DFT results

| formula | symmetry | case | method | computed largest gap near E_F [eV] | computed ε(lowest unoccupied) − ε(highest occupied) [eV] | measured |
|---|---|---|---|---|---|---|
| ZrTiS2Se2 | P3m1 | - | r2SCAN+rVV10 | 0.320 | 0.320 | - |
| 2H-WSe2 | P6_3/mmc | substitutional Ta on the W site, 25% Ta doping, +0.8% biaxial strain in the (0001) plane | LDA | 0.207 | 0.000 | undoped WSe2 (2H, P63/mmc): band gap 1.2 eV |
| SnPtS4 | P2/m | neutral S vacancy (next to 2 Pt and 1 Sn), under -2.25% of biaxial strain in the (001) plane ({10-10} on the underlying hexagonal axes), 24-atom cell | HSE06@PBE | 0.540 | 0.540 | - |
| wurtzite AlN | P63mc | Pb substituting for Al, under +1% of biaxial strain in the (0001) plane, 6.25% Pb | GGA-PBEsol | 2.073 | 0.000 | undoped AlN (hexagonal, P63mc): band gap 5.9 eV (293 K) |